Computed values

According to r²SCAN, B2 InRh has a mean atomic volume of 16.4 Å³ per atom. Measurements on it find a volume of 16.32 Å³/atom (diffraction).

According to GGA-PBEsol, GaCrV5Ta [Pmm2] has a mean atomic volume of 13.5 Å³ per atom.

According to PET-OMat-S (machine-learned potential), PdIrHfSc [F-43m] has a mean atomic volume of 17.7 Å³ per atom.

According to r²SCAN, Cr3V3Ge2 [R32] has a mean atomic volume of 12.4 Å³ per atom.

At the PET-MAD-S 1.6 (machine-learned potential) level, TlCl [Fm-3m] shows a mean atomic volume of 33.4 Å³ per atom. As measured, TlCl (Pm-3m) has a volume of 29.68 Å³/atom (diffraction).

At the r²SCAN level, MoV2Nb8 [C2/m] shows a mean atomic volume of 16.9 Å³ per atom.

At the r²SCAN+D3(BJ)-ATM level, ZnCaO2 [Pnma] shows a mean atomic volume of 11.8 Å³ per atom.

According to PET-OMat-S (machine-learned potential), USeTe [Pnma] has a mean atomic volume of 26.1 Å³ per atom.